Calculated properties

* YScCu2Ge2 (P3m1): BEEF-vdW enthalpy of formation -0.64 eV per atom
* Cu₂ZnTiS₂Se₂ (Fmm2, No. 42): PET-OMat-S (machine-learned potential) (remark: without LO-TO splitting) ω_max(Γ) 383 1/cm
* K₂TlVSe₄ (I4̄2m, No. 121), +2% strain along [001], no Poisson relaxation: PBEsol lowest q = 0 optical phonon frequency ν_opt (minus sign if imaginary) 43.07 1/cm
* WPd₃In₂ (P4/mmm, No. 123): SCAN+rVV10 enthalpy of formation -0.21 eV per atom
* Sr3In2O6 (I4/mmm): HSE06 calculated E_g^dir 3.188 eV
* ordered W₀.₅Mo₀.₅Pt₂ (P4/mmm, No. 123), uniaxially strained by +1.6% along [001]: OFR2 volume 15.2 A^3/atom
* Sr₆S₅Se (C2/m, No. 12), +0.75% isotropic strain within the (001) plane: PBEsol strain energy 0.862 meV/atom, mean in-plane normal stress in the tension-positive convention 0.674 GPa
* Nb₄C₃N (Fmm2, No. 42): MACE-MPA-0 (machine-learned potential) enthalpy of formation -0.39 eV per atom
* HfNb₂VN₄ (P3m1, No. 156): PBEsol stiffness matrix element C33 650.8 GPa, stiffness matrix element C44 154.2 GPa, ν_H 0.257, polycrystalline longitudinal sound velocity 7.657 km/s, isotropic aggregate V_S 4.379 km/s, elastic Debye temperature θ_D 668.5 K
* ordered In₀.₅Al₀.₅As₀.₅Sb₀.₅ (Pmm2, No. 25): HSE06 calculated E_g^dir 0.867 eV
* Hf₃NbC₄ (Pm3̄m, No. 221): HSE03 calculated VBM–CBM gap 0.00 eV
* YLu₃Zn₂In₂ (P4̄m2, No. 115): PET-OMat-S (machine-learned potential) VRH shear modulus G 27.34 GPa, E_VRH 71.47 GPa, frequency of the highest optical mode at Γ in the computed cell 169.9 1/cm, mixing energy relative to Y₂ZnIn and Lu₂ZnIn in the Fm3̄m structure 1.169 meV/atom, ν_H 0.307, polycrystalline longitudinal sound velocity 3.390 km/s
* V₃GaO₈ (Cm, No. 8): r2SCAN magnetization M 0.17 μB per atom
* Sb₂SO₆ (C2/c, No. 15): r²SCAN+D3(BJ) volume 13.8 A^3/atom
* Co4Ni2Pt3 (C2/m): PET-OMat-S (machine-learned potential) VRH shear modulus G 98.03 GPa, E_VRH 254.2 GPa, frequency of the highest optical mode at Γ in the computed cell 281.4 1/cm, mixing energy relative to Ni₂Pt and Co₂Pt in the P3̄m1 structure -6.081 meV/atom, ν_H 0.297, polycrystalline longitudinal sound velocity 5.001 km/s
* Au₂CrO₂ (P3̄m1, No. 164): CHGNet 0.3.0 (machine-learned potential) lowest q = 0 optical phonon frequency ν_opt (minus sign if imaginary) -25.99 1/cm
* Ti₄WIn₃ (P4/mmm, No. 123): PBEsol electron-phonon resistivity at 300 K 86.1 μΩ-cm
* aluminum monotelluride (Fm3̄m, No. 225), uniaxially strained by +1.5% along [001]: LDA D(E) averaged from about 0.2 eV below to about 0.2 eV above E_F 0.432 states/eV per atom, mean magnitude of the group velocity on the Fermi surface 9.937 10⁵ m/s, strain energy 1.658 meV/atom, uniaxial stress (+ tensile, − compressive) 1.531 GPa
* ordered In₀.₅Al₀.₅Sb (P4̄m2, No. 115), -1% isotropic strain within the (001) plane: PET-OMAD-S (machine-learned potential) volume 31.4 A^3/atom
* ordered Ti₃W₀.₅Mo₀.₅C₂ (R3m, No. 160): r2SCAN enthalpy of formation -0.62 eV per atom
* Co₂NiAl (P4/mmm, No. 123), -3% strain along [110], no Poisson relaxation: r2SCAN (remark: without LO-TO splitting) ω_max(Γ) 397 1/cm
* Cu3As (Pm-3m): LDA volume 22.1 A^3/atom [measured: Cu3As (P-3c1): volume = 13.48 Å³/atom (diffraction)]
* ordered Sn₀.₁₂₅Si₀.₈₇₅ (Amm2, No. 38), uniaxially strained by +2.25% along [001]: PBEsol (remark: without LO-TO splitting) ω_max(Γ) 481 1/cm
* In2GaAl2N5 (R3m): PBEsol conduction-band effective mass 0.13 mₑ
* Mg₄CuAg₃Sb₄ (P4̄3m, No. 215): PET-OMAD-S (machine-learned potential) VRH shear modulus G 19.64 GPa, E_VRH 53.34 GPa, frequency of the highest optical mode at Γ in the computed cell 207.5 1/cm, mixing energy relative to MgAgSb and MgCuSb in the F4̄3m structure 2.218 meV/atom, ν_H 0.358, polycrystalline longitudinal sound velocity 3.798 km/s
* CsKS (P4/nmm, No. 129): PBEsol reciprocal of the direction-averaged inverse hole effective mass 1.620 mₑ, VRH shear modulus G 7.68 GPa, E_VRH 20.20 GPa, stiffness matrix element C11 30.52 GPa, stiffness matrix element C12 6.58 GPa
* ordered PbSe₀.₈Te₀.₂ (R3̄m, No. 166), -2% isotropic strain within the (0001) plane: r2SCAN (remark: without LO-TO splitting) ω_max(Γ) 153 1/cm
* YAsO3 (R3m): PBEsol static relative permittivity 7.4
* ordered Sn₀.₂₅Si₀.₇₅ (P3m1, No. 156), uniaxially strained by -1% along [0001]: GFN1-xTB (tight binding) volume 24.0 A^3/atom
* ZrRuAg₂ (I4/mmm, No. 139): r2SCAN enthalpy of formation -0.12 eV per atom
* K₂ZnSiTe₄ (I4̄2m, No. 121): r2SCAN volume 32.1 A^3/atom
* InGa₅P₃Sb₃ (P3m1, No. 156): r²SCAN+SOC (remark: doubtful: it includes the strain energy of another functional's geometry) enthalpy of formation -0.24 eV per atom